Crystal	Space group	Case	Method	Remark	Highest optical phonon frequency at Γ [1/cm]	experiment
ordered GaTe0.5Se0.5	R3m	-0.75% (0001) biaxial strain	PBE+D3(BJ)	without LO-TO splitting	291	-
cubic CsO4Cl	F-43m	-0.5% uniaxial strain along [110]	DFT-PBE	without LO-TO splitting	1014	-
AlBNP	P3m1	-1% biaxial strain in the (0001) plane	PET-OMat-S (machine-learned potential)	without LO-TO splitting	848	-
hexagonal Gd2O3	-	-	DFT (r2SCAN)	without LO-TO splitting	475	Gd2O3 (Ia-3): highest zone-centre phonon = 569 cm⁻¹ (powder, Raman)
HgCdPCl	Pmm2	-	DFT-PBE	without LO-TO splitting	362	-
ordered Si0.5Ge0.5	Pmma	applied [010]–[100] shear of +1.8%	DFT-PBE	without LO-TO splitting	467	Si0.5Ge0.5 (diamond-type random alloy, Fd-3m): highest zone-centre phonon = 490 cm⁻¹ (film, 300 K, Raman scattering)
FeAu4	R-3m	-	EAM (force field)	without LO-TO splitting	203	-
ordered Cs0.5K0.5F	P4/mmm	fixed CsRbF2 cell	DFT-PBE	without LO-TO splitting	173	-
HgCdSe2	P3m1	-	DFT (r2SCAN)	without LO-TO splitting	180	-
2H-InCuO2	-	-0.8% (11-20) biaxial strain	DFT-PBE	without LO-TO splitting	694	unstrained InCuO2 (3-layer polytype, R-3m): highest zone-centre phonon = 678 cm⁻¹ (powder, Raman)
ZrSiTe	P4/nmm	-1% uniaxial strain along [110]	PBE+D3(BJ)	without LO-TO splitting	340	-
MgAg2	Immm	-0.75% uniaxial strain along [001]	DFT (LDA)	without LO-TO splitting	240	-
MoSiC2	P3m1	+1% (10-10) biaxial strain	DFT-PBEsol	without LO-TO splitting	770	-
GeBi2Te4	I-4m2	-	SevenNet-0 (machine-learned potential)	without LO-TO splitting	102	GeBi2Te4 (R-3m): highest zone-centre phonon = 159.8 cm⁻¹ (single crystal, 4 K, Raman scattering)
t-Te	-	+1% (0001) biaxial strain	PET-OMat-S (machine-learned potential)	without LO-TO splitting	128	unstrained Te (crystalline tellurium (helical chains), P3121): highest zone-centre phonon = 144 cm⁻¹ (Raman spectroscopy)
PbCaHfZrO6	F-43m	-	DFT-PBEsol	without LO-TO splitting	871	-